How well do first-principles methods describe HoTl3 (Pm-3m)?

Volume. Calculations give 27.1 Å³/atom with PBE, 25.93 Å³/atom with PBEsol, 27.03 Å³/atom with PET-OMat-S (machine-learned potential) and 26.11 Å³/atom with r²SCAN. Experiment gives 25.40 Å³/atom (diffraction).

Lattice constant a. Calculations give 4.698 Å with PBEsol. Experiment gives 4.666 Å (diffraction) and 4.667 Å (ordered Cu3Au type).